First-principles data

Q: What does MACE-MPA-0 (machine-learned potential) give for AuV8 (space group I4/mmm)?
A: The K_0 is 168 GPa.

Q: What does r2SCAN+D3(BJ) give for O2Se (space group P42/mnm)?
A: The K_0 is 178 GPa.

Task: estimate the rVV10 result for CuPdSr4Zn2 (space group P-6m2).
Answer: K_0 24 GPa

Q: What does MACE-MPA-0 (machine-learned potential) give for B2 AsU?
A: The K_0 is 103 GPa.
When AsU (Pm-3m) is measured, the bulk modulus is 121.6 GPa (8-coordinate, high-pressure phase).

Q: What does SevenNet-0 (machine-learned potential) give for ScRuNiGe2 (space group I-4m2)?
A: The K_0 is 128 GPa.

Q: What does DFT-PBEsol give for GeS2-II?
A: The K_0 is 22 GPa.
Experimentally, GeS2 (amorphous) has a bulk modulus of 13.5 GPa.

Q: What does DFT-r2SCAN give for Ta (space group Im-3m)?
A: The K_0 is 201 GPa.
Experiment gives it a bulk modulus of 196.3 GPa.

Q: What does MACE-MPA-0 (machine-learned potential) give for AsSbScY (space group R3m)?
A: The K_0 is 70 GPa.

Task: estimate the DFT-r2SCAN result for PbPt10Sn (space group Pmmm).
Answer: K_0 221 GPa

Task: estimate the DFT-r2SCAN result for Cu2Ga2La (space group P4/nmm).
Answer: K_0 93 GPa

Q: What does MACE-MPA-0 (machine-learned potential) give for BN3Sr2Zn (space group P4/mmm)?
A: The K_0 is 86 GPa.

Q: What does DFT-r2SCAN give for CSi (space group I-4)?
A: The K_0 is 198 GPa.
In the lab, CSi (phase not stated) shows a bulk modulus of 213.1 GPa (ceramic, hot-pressed, sample density 3.177 g/cm3, ultrasonic).

Q: What does BLYP give for MgY (space group Pm-3m) (on the lattice of MgLa)?
A: The K_0 is 20 GPa.
As measured, unstrained MgY (Pm-3m) has a bulk modulus of 42 GPa (Voigt average from measured stiffnesses).

Q: What does PET-OMAD-S (machine-learned potential) give for In3Ir2RuSc3 (space group P-62m)?
A: The K_0 is 130 GPa.

Task: estimate the PET-MAD-S 1.6+D3(BJ) (machine-learned potential) result for HfS4Se2Sn2 (space group C2/m).
Answer: K_0 32 GPa

Q: What does DFT-r2SCAN give for BNi2Ru4Ti2 (space group I4/mmm)?
A: The K_0 is 251 GPa.

Q: What does DFT-r2SCAN give for SrTlO6Br (space group P312)?
A: The K_0 is 86 GPa.

Task: estimate the DFT-PBEsol result for Mo3Ru2Ni (space group P-6m2).
Answer: K_0 283 GPa

Q: What does DFT-r2SCAN give for AlGaMn2 (space group P4/mmm)?
A: The K_0 is 119 GPa.

Task: estimate the EAM (force field) result for C16 Al2Cu.
Answer: K_0 134 GPa
Experiment gives it a bulk modulus of 117 GPa (powder, equation of state fit).

Task: estimate the MACE-MPA-0 (machine-learned potential) result for Ag2MgMnO4 (space group P2/m).
Answer: K_0 118 GPa

Q: What does DFT-HSE06 give for Hf2InOs (space group P4/mmm) (lattice parameters set to Hf2FeIn values)?
A: The K_0 is 172 GPa.

Task: estimate the SevenNet-0 (machine-learned potential) result for Al3As4Ga4N3 (space group Imm2).
Answer: K_0 76 GPa

Q: What does DFT-PBEsol give for GaNi3 (space group I4/mmm)?
A: The K_0 is 208 GPa.

Q: What does DFT-HSE06 give for Hf2N4TiZr (space group Pmmm)?
A: The K_0 is 283 GPa.

Q: What does MACE-MPA-0 (machine-learned potential) give for Cd4Hg6S3Se6Te (space group Pm)?
A: The K_0 is 40 GPa.

Q: What does DFT-PBEsol give for CoLaPb (space group P4/nmm)?
A: The K_0 is 63 GPa.

Q: What does DFT-r2SCAN give for LiIrS2 (space group P-3m1)?
A: The K_0 is 81 GPa.

Task: estimate the HSE12 result for Zr4GaSi (space group I422).
Answer: K_0 124 GPa

Task: estimate the PET-MAD-S 1.6 (machine-learned potential) result for Se2Sn3Te4Zn3 (space group C2/m) (remark: doubtful: it relaxed to a cell whose proportions differ from the given one's by over 8%).
Answer: K_0 30 GPa

Q: What does SevenNet-0 (machine-learned potential) give for Cd5Hg2S7 (space group I-4m2)?
A: The K_0 is 49 GPa.

Q: What does DFT-PBEsol give for MnAu6Ag2 (space group C2/m)?
A: The K_0 is 154 GPa.